crystal, symmetry, system, functional, result, lab value
gallium aluminum phosphide (GaAl2P3), "P3m1, No. 156", -, LDA+SOC, calculated energy gap 1.41 eV, -
LaB6, Pm-3m, +3% biaxial strain in the (001) plane, MS2, electronic density of states near the Fermi level (within about 0.2 eV) 0.133 states/eV per atom, -
fcc nickel, -, -, PBE, volume per atom 10.9 Å³ per atom, "volume = 10.94 Å³/atom (293 K, diffraction)"
cesium tin(IV) iodide double perovskite, -, -3% biaxial strain in the (001) plane, PBEsol, energy difference ΔE with respect to the unstrained lattice 4.179 meV/atom; mean in-plane stress σ∥ (positive = tensile) -0.626 GPa, -